Computed values

Formula, Space group, System, Functional, Remark, V/N [Å3/atom], lab value
rhombohedral Ba2CoGa, R3m, -, DFT (PBEsol), -, 33.1, -
orthorhombic NiPd8Pt, Cmmm, -, EAM (force field), -, 14.4, -
orthorhombic Al2NbTi, Pmn21, -, HSE06 hybrid DFT, -, 16.2, -
rhombohedral Br6NaRb2Tl, R-3, -, DFT (PBEsol), -, 33.8, -
CsPbBiI6, P312, -, DFT-LDA, doubtful: it relaxed to a cell whose proportions differ from the given one's by over 8%, 47.2, -
NbZnI4, C2/m, -, r2SCAN+D3(BJ), -, 31.7, -
rhombohedral B2Ga2InSb5, R3m, -, r2SCAN meta-GGA, -, 25.6, -
MnP-type nickel monosilicide, Pnma, uniaxial strain ε = +1.5% along [010], HISS, -, 11.6, unstrained NiSi (Pnma): volume = 12.10 Å³/atom (diffraction)
L12 Pt3Sn, Pm-3m, (001) plane strained biaxially by -2%, r2SCAN meta-GGA, -, 16.1, unstrained Pt3Sn (Pm-3m): volume = 16.00 Å³/atom (diffraction)
orthorhombic ordered In0.6Ga0.4As0.2P0.8, Imm2, -, r2SCAN meta-GGA, -, 24.0, -
trigonal ordered Sr0.5Ca0.5AuGa, P-3m1, uniaxial strain ε = +1.5% along [1-100], HSE06 hybrid DFT, -, 23.5, -
alpha-Sn, Fd-3m, -, r2SCAN meta-GGA, -, 35.4, volume = 34.19 Å³/atom (diffraction)
monoclinic AgCaSe4SrY, P2/m, -, DFT (PBEsol), -, 25.3, -
ScBiS3, R3c, -1.6% uniaxial strain along [1-100], HSE06 hybrid DFT, -, 23.8, -
orthorhombic Hg2MgSe2Te, Immm, -, r2SCAN meta-GGA, -, 24.5, -
monoclinic Fe3La2Si6Y, C2/m, -, PET-OMat-S (machine-learned potential), -, 17.6, -
tetragonal indium(II) oxide (InO), I4/mmm, -, SevenNet-l3i5 (machine-learned potential), -, 19.2, -
monoclinic AuPd4Sn, C2/m, uniaxial strain ε = -0.75% along [001], HSEsol, -, 15.5, -
half-Heusler CoNbSn, -, -, DFT (PBEsol), -, 17.0, volume = 17.57 Å³/atom (diffraction)
tetragonal BaF8PbRa2, P4/mmm, -, PET-MAD-S 1.6 (machine-learned potential), -, 20.3, -
rhombohedral ordered Ge0.5Si5.5C, R3m, -, SevenNet-0 (machine-learned potential), -, 17.1, -
monoclinic AsGa3InN3, Cm, (010) plane strained biaxially by +1%, HSE06 hybrid DFT, -, 14.9, -
hexagonal BiCuSn, P63mc, at 2 gigapascals, PET-MAD-S 1.6 (machine-learned potential), -, 23.6, -
cubic AgPdPtSb, F-43m, -, DFT (PBEsol), -, 16.8, -
trigonal MoNb2P4Ta, P3m1, -, PET-OMAD-S (machine-learned potential), -, 15.1, -
monoclinic AlCaCoSr, Cm, -, SevenNet-0 (machine-learned potential), -, 29.3, -
FrLi3S2, P-3m1, -, DFT (PBEsol), -, 32.0, -
hexagonal InS2Ta, P-6m2, uniaxial strain ε = -1.2% along [0001], DFT (PBEsol), -, 20.0, -
ScHfIrPd, F-43m, -, BLYP+SOC, -, 18.5, -
Ba2Sr2ZnAu, P-4m2, -, r2SCAN+D4+SOC, -, 40.3, -
tetragonal sodium monouranate (Na2UO4), I4/mmm, -, HISS+SOC, -, 15.4, Na2UO4 (Pccn): volume = 14.49 Å³/atom (diffraction)
orthorhombic indium orthotantalate (InTaO4), Cmmm, -, DFT-LDA, -, 12.1, InTaO4 (P2/c): volume = 11.98 Å³/atom (diffraction)